Formula  Space group  Functional  Elastic tensor component C33 [GPa]  Elastic tensor component C44 [GPa]  Elastic tensor component C66 [GPa]  observed
B2 TiCo  -  LAK  259  95.9  95.9  C44 = 68 GPa (rectangular parallelepiped resonance)
hcp yttrium  P6_3/mmc  r²SCAN0  105  31.0  32.3  C33 = 76.9 GPa (hexagonal, single crystal, 298 K, adiabatic), C44 = 24.31 GPa (hcp, single crystal, 300 K), C66 = 24.7 GPa